Computed values

Calculations on SrEr2O4 (Pnma) with HSE (remark: 4f levels left out) yield a computed direct gap Eg^dir of 5.35 eV.
Calculations on cubic PaNaO3 (Pm-3m, No. 221) with HSE yield a computed direct gap Eg^dir of 4.67 eV.
With HSE, we obtain for SrBi2O(BO3)2 (P63/m) a computed direct gap Eg^dir of 4.05 eV.
With HSE, we obtain for alpha-SrGeO3 a computed direct gap Eg^dir of 5.34 eV. Experiment gives SrGeO3 (cubic perovskite, Pm-3m) a smallest direct gap of 3.5 eV.
With HSE, we obtain for orthorhombic Sn3SrSe4 (Cmmm, No. 65) a computed direct gap Eg^dir of 0.08 eV and a computed band-gap energy (incl. SOC) of 0.00 eV.
With HSE, we obtain for orthorhombic AlGa2N3 (Imm2, No. 44) a computed direct gap Eg^dir of 3.77 eV, a computed band-gap energy (incl. SOC) of 3.77 eV, a calculated density of 5.23 g/cm3 and a formation energy with respect to competing phases of 15 meV per atom. As measured, AlGa2N3 (alloy, P63mc) has a band gap of 4.09 eV (film, photoluminescence peak).
With HSE, we obtain for orthorhombic InYBa2Se5 (Cmc2_1, No. 36) a computed direct gap Eg^dir of 2.03 eV and a computed band-gap energy (incl. SOC) of 1.92 eV. In the lab, it shows a band gap of 2.31 eV (powder, diffuse reflectance).
Calculations on EuGdCuO4 (I4mm) with r²SCAN+U+rVV10 yield a computed direct gap Eg^dir of 0.79 eV.
Calculations on trigonal Rb2SeS (P31m, No. 157) with HSE yield a computed direct gap Eg^dir of 2.49 eV and a computed band-gap energy (incl. SOC) of 2.16 eV.
With HSE, we obtain for half-Heusler IrZrAs a computed direct gap Eg^dir of 1.06 eV and a computed band-gap energy (incl. SOC) of 0.87 eV.
Calculations on monoclinic Ca2P2S6 (P2_1/c, No. 14) with HSE yield a computed direct gap Eg^dir of 4.28 eV.
Calculations on tetragonal Al2CuO4 (I4_1/amd, No. 141) with r²SCAN+U yield a computed direct gap Eg^dir of 1.67 eV.
With HSE, we obtain for wurtzite-stannite CdCu2GeS4 a computed direct gap Eg^dir of 1.71 eV. In the lab, CdCu2GeS4 (Pmn21) shows a band gap of 2.05 eV (orthorhombic).
Calculations on hexagonal GaLuO3 (P6_3cm, No. 185) with HSE yield a computed direct gap Eg^dir of 4.65 eV.
With HSE, we obtain for monoclinic NaTlS2O8 (C2/m, No. 12) a computed direct gap Eg^dir of 3.84 eV.
With HSE, we obtain for rhombohedral AlSiTe (R-3m, No. 166) a computed direct gap Eg^dir of 1.94 eV and a computed band-gap energy (incl. SOC) of 1.29 eV.